At the MACE-MPA-0 (machine-learned potential) level, EuPdCdHg (space group F-43m, No. 216) shows a cell volume per atom of 23.6 Å3/atom.
According to DFT (PBE), SnGe4S5 (space group I4/mmm, No. 139) has a cell volume per atom of 21.5 Å3/atom.
At the DFT (PBE) level, WMoO4 (space group Cmmm, No. 65) (-0.75% uniaxial strain along [010]) shows a cell volume per atom of 11.1 Å3/atom.
At the DFT (r2SCAN) level, BaSrHfSnO6 (space group Pmmm, No. 47) (+0.8% uniaxial strain along [010]) shows a cell volume per atom of 14.1 Å3/atom.
At the DFT (PBEsol) level, GaInO3 (space group R3m, No. 160) shows a cell volume per atom of 12.1 Å3/atom. As measured, GaInO3 (P63/mmc) has a volume of 11.42 Å³/atom (diffraction).
At the PET-OMat-S (machine-learned potential) level, GeSiO4 (space group Cmmm, No. 65) (+3% uniaxial strain along [010]) shows a cell volume per atom of 9.1 Å3/atom.
At the DFT (PBE) level, RhNi2 (space group P-3m1, No. 164) shows a cell volume per atom of 12.2 Å3/atom.
According to PET-MAD-S 1.6 (machine-learned potential), Y2ScBN4 (space group P2/m, No. 10) has a cell volume per atom of 12.2 Å3/atom.